* AuAg in Pm-3m: BEEF-vdW mean atomic volume 18.8 Å³ per atom
* K2BaSnI6 in R3, at 4 GPa: PET-OMat-S+D3(BJ) (machine-learned potential) mean atomic volume 36.9 Å³ per atom
* BaYbFe4O7 in I-4: PBEsol mean atomic volume 13.3 Å³ per atom
* Li9BiSb2 in Immm, -0.75% biaxial strain in the (001) plane: PBEsol mean atomic volume 17.3 Å³ per atom
* Co3GaAl2 in I4/mmm, I4/mmm order with 67% unlike pairs: SevenNet-0 (machine-learned potential) mean atomic volume 11.7 Å³ per atom
* Mn2AlB2 MAB phase in Cmmm, +1% uniaxial strain along [001]: HSE06 mean atomic volume 8.9 Å³ per atom [experiment: unstrained Mn2AlB2 (Cmmm): volume = 9.35 Å³/atom (diffraction)]
* C10H10O2S2 in C2/c, -1.5% biaxial strain in the (010) plane: r²SCAN+D3(BJ) mean atomic volume 10.1 Å³ per atom [experiment: unstrained C10H10O2S2 (C2/c): volume = 10.54 Å³/atom (153 K, diffraction)]
* NiAgAl3 in Cm: PBEsol mean atomic volume 14.9 Å³ per atom